Calculated properties

We ran r²SCAN on WAu₄ (I4/m, #87) (+2% [100] uniaxial strain) and found that its volume per atom is 17.1 A^3/atom.
When PtSn₄ (Ccce, #68) (+1% [100] uniaxial strain) is calculated with HSE, the volume per atom is 23.7 A^3/atom. In the lab, unstrained PtSn4 (Ccce) shows a volume of 23.39 Å³/atom (diffraction).
We ran r2SCAN+D3(BJ) on SbSeBr (antimony selenobromide) (P3m1, #156) (ordering with P3m1 symmetry, 25% of pairs unlike) and found that its volume per atom is 28.9 A^3/atom.
We ran PET-OMat-S (machine-learned potential) on ScBiO₃ (Pm3̄m, #221) and found that its volume per atom is 13.5 A^3/atom. Measurements on ScBiO3 (C2) find a volume of 13.73 Å³/atom (diffraction).
We ran r²SCAN on In₂GaAlO₆ (Cm, #8) ((010) plane strained biaxially by +0.5%) and found that its volume per atom is 11.7 A^3/atom.
We ran MACE-MPA-0 (machine-learned potential) on LaCuN₃ (R3̄m, #166) and found that its volume per atom is 12.5 A^3/atom.
When CaMgSb (I4/mmm, #139) is calculated with r²SCAN, the volume per atom is 26.8 A^3/atom.
We ran MACE-MPA-0 (machine-learned potential) on Fe₄Co₂PdNi (P4mm, #99) (+1% [110] uniaxial strain) (remark: doubtful: it relaxed to a cell whose proportions differ from the given one's by over 8%) and found that its volume per atom is 12.3 A^3/atom.
We ran HSEsol on TiNi₂Al (P4/mmm, #123) and found that its volume per atom is 12.4 A^3/atom.
We ran GGA-PBEsol on Rb₃VSeTe₃ (R3m, #160) and found that its volume per atom is 38.8 A^3/atom.
When C₂₃H₆F₁₀O₂S₂ (P1̄, #2) (under 2 GPa) is calculated with r2SCAN+D3(BJ), the volume per atom is 10.2 A^3/atom. Experimentally, C23H6F10O2S2 (P-1) at ambient pressure has a volume of 12.06 Å³/atom (293 K, diffraction).
When In₃P₂Sb (P31m, #157) is calculated with PET-OMAD-S (machine-learned potential), the volume per atom is 28.2 A^3/atom.
We ran r²SCAN on V₇Cr₆ (R3̄m, #166) and found that its volume per atom is 12.7 A^3/atom.
When VSiC₂ (R3m, #160) is calculated with r²SCAN, the volume per atom is 10.9 A^3/atom.
We ran SevenNet-0 (machine-learned potential) on BeAu₂GeO₄ (I4̄, #82) and found that its volume per atom is 12.6 A^3/atom.
When Fe₇Mn (Pmmm, #47) is calculated with r²SCAN, the volume per atom is 12.1 A^3/atom.